Calculated properties

Crystal  Symmetry  Case  Method  Remark  Theoretical E_gap [eV]  experiment
Chevrel-phase Mo3S4  -  uniaxially strained by -0.75% along [1-100]  HSE06  -  0.0  unstrained Mo3S4 (Mo6PbS8 type, R-3): band gap 0 eV (a metal, no gap)
MnFe3Co3  Fmm2  -  PBEsol  -  0.0  -
wurtzite-kesterite CZSiS  -  ε_biax = -1.5% in the (001) plane  GW (G₀W₀@r2SCAN)  -  2.7  unstrained Cu2ZnSiS4 (α, orthorhombic): band gap 3.25 eV
VPt  Pm-3m  in the TiPt lattice  r2SCAN  -  0.0  -
TiRuFeAl  F-43m  -  WC  -  0.0  -
C6H8N3O5Re  P-1  P = 6 GPa  rVV10  -  2.9  -
β-manganese monoboride  -  uniaxially strained by +1.5% along [010]  PBEsol+SOC  -  0.0  unstrained MnB (Pnma): band gap 0 eV (a metal, no gap)
Zr6FeNi  I4/mmm  -  r2SCAN  -  0.0  -
Nb2VPt  P4_2/mmc  ferromagnetic (001) planes stacked antiferromagnetically  HSEsol  -  0.0  -
TiIrCuIn  F-43m  +1.6% (111) biaxial strain, out-of-plane dimension fixed  vdW-DF3-opt1  -  0.0  -
Co3Cu  P6_3/mmc  -  AM05  -  0.0  -
Nd2MnReSn2  P-4m2  -  r2SCAN  doubtful  0.0  -
ordered MoS0.5Te1.5  P3m1  ordered, space group P3m1, 22% unlike pairs  HSE06  -  0.6  -
TaRh  Cmmm  -  LDA  -  0.0  TaRh (phase not stated): band gap 0 eV (a metal, no gap)
CAuClSe  Cmcm  -  r2SCAN+rVV10  -  2.2  -
Y4N3  R-3m  P = 16 GPa  mTASK  -  0.0  -
KGaBr6  P1  -  HSE06@PBE  -  3.4  -
Sc2PtAl4Sn2  I4/mmm  -  OFR2  -  0.0  -
InGaB2As4  Cm  -  r2SCANh  -  0.9  -
Si4AsN3O2  P1  ordered, space group P1, 42% unlike pairs  r2SCAN  -  3.8  -
HgIn4Bi4Te  R3m  -  HSE06  -  0.0  -
MgTiFe4  F-43m  -  LDA  -  0.0  -
YTiAu6  P1  ordered, space group P1, 50% unlike pairs  r2SCAN  -  0.0  -
Li2MnSiSe4  I-42m  ε_biax = +2.25% in the (001) plane  HSE06  -  3.1  -
InGa7Te2Se6  P3m1  +2.4% biaxial strain in the (0001) plane  HSE06+D3  doubtful: the cell may not be fully relaxed  0.8  -
α-germanium monoselenide  -  +3% (001) biaxial strain, out-of-plane dimension fixed  LDA  -  1.0  unstrained GeSe (Pnma): band gap 1.0 eV (single crystal, optical absorption)
In3Ag2Co2Sb3  P3m1  uniaxially strained by -3.6% along [1-100]  PBEsol  -  0.0  -
gamma-tellurium(IV) oxide  -  -  DSH+SOC  -  5.1  TeO2 (α, P41212): optical gap 3.75 eV
CoNi2Sn3  P-3m1  on the lattice of CoNi2Al3  vdW-DF-cx+SOC  -  0.0  -
ZnSi2O5  C2/c  -  PBEsol  -  3.5  -
C6H4S4  P2_1/c  -  HISS  -  2.6  -
SnGeSTe  Pm  uniaxial ε_[010] = +3%, ε⊥ = 0  rev-vdW-DF2  -  0.5  -